| formula | symmetry | system | theory | result | observed |
|---|---|---|---|---|---|
| PtPdSi | P-43m | - | GGA-PBE | density 11.60 g/cm³; mean distance to the nearest neighbour 2.480 Å; lattice constant a 5.736 Å | - |
| AlTaO$_4$ | C2/m, monoclinic | 65% unlike-species pairs, P$\bar{1}$ ordering | GGA-PBE | density 5.873 g/cm³; mean distance to the nearest neighbour 1.789 Å; lattice constant a 10.69 Å; lattice constant b 8.517 Å; lattice constant c 7.882 Å; β of the conventional cell 121.0 ° | AlTaO4 (alumotantite, Pbcn): density = 7.47 g/cm³; AlTaO4 (C2/m): a = 12.135, b = 3.776, c = 6.449 Å (database entry for the structure in Z. Anorg. Allg. Chem. 596, on the paper's own axes) |
| CuCdO$_2$ | P3m1, trigonal | - | LDA | density 6.706 g/cm³; mean distance to the nearest neighbour 1.978 Å; lattice constant a 3.269 Å; lattice constant c 5.565 Å | - |
| BaHgPbSe$_3$ | P$\bar{6}$, hexagonal | 8 GPa | GGA-PBE | density 7.581 g/cm³; mean distance to the nearest neighbour 2.814 Å; shortest distance from Se to its first shell of neighbours 2.743 Å; longest distance from Se to its first shell of neighbours 2.743 Å; change in volume -32.91 % | - |
| C5Si7 | P3m1 | - | GGA-PBEsol | density 3.034 g/cm³; mean distance to the nearest neighbour 1.855 Å; lattice constant a 3.124 Å; lattice constant c 16.62 Å; mean distance from the C site to its 4 nearest neighbours 1.883 Å | - |
| Hf$_3$Si$_3$N$_8$ | P$\bar{6}$, hexagonal | - | GGA-PBE | density 6.297 g/cm³; mean distance to the nearest neighbour 1.839 Å; lattice constant a 8.378 Å; lattice constant c 3.174 Å; mean distance from the Hf site to its 4 nearest neighbours 2.035 Å | - |
| PbMgSSe | R3m, rhombohedral | - | GGA-PBE | density 5.034 g/cm³; mean distance to the nearest neighbour 2.588 Å; lattice constant a 4.173 Å; lattice constant c 22.48 Å; mean distance from the Mg site to its 4 nearest neighbours 2.572 Å | - |
| CrSi$_2$ | Fm$\bar{3}$m, cubic | - | GGA-PBEsol | density 4.099 g/cm³; mean distance to the nearest neighbour 2.423 Å; lattice constant a 5.596 Å; shortest distance from Cr to another atom 2.423 Å | CrSi2 (C40, P6222): density = 4910 kg/m³ |